Compound, Symmetry, Case, Theory, Theoretical band gap Eg [eV], experiment
Zn5MgO6, R3, biaxially strained by -3% in the (10-10) plane, PBEsol, 1.09, -
C, Fd-3m, -, HSE06@PBE, 5.28, "band gap = 5.5 eV (diamond, 300 K)"
1T-nickel ditelluride, -, uniaxial strain ε = -3% along [0001], PBE, 0.00, "unstrained NiTe2 (P-3m1): band gap = 0 eV (a metal, no gap)"
Sr6N2BiP, Fm-3m, -, r2SCAN, 0.70, -
WNbSi4, C2/m, -, AM05, 0.00, -
LiKBr2, P4/mmm, on the lattice of LiTlBr2, WC, 2.95, -
cadmium iodide, -, atomically thin sheet, r2SCAN, 2.93, -
CuCoTi6, P-6m2, -, PBE, 0.00, -
Ga2PAs, P3m1, P3m1 order with 33% unlike pairs, r2SCAN+D3(BJ), 1.51, "Ga2PAs (alloy, F-43m): band gap = 2.0 eV (300 K)"
bismuth sulfide, R-3m, biaxially strained by +1.5% in the (0001) plane, PBEsol0, 1.82, "unstrained Bi2S3 (orthorhombic, Pnma): band gap = 1.25 eV"
GaAlN2, P3m1, "+3.6% uniaxial strain along [1-100], other dimensions held", HSE06@PBE, 3.53, -
GaAlO3, R3c, +1% biaxial strain in the (0001) plane, PBE, 4.09, "GaAlO3 (alloy, R-3c): band gap = 6.45 eV (film, XPS energy-loss onset)"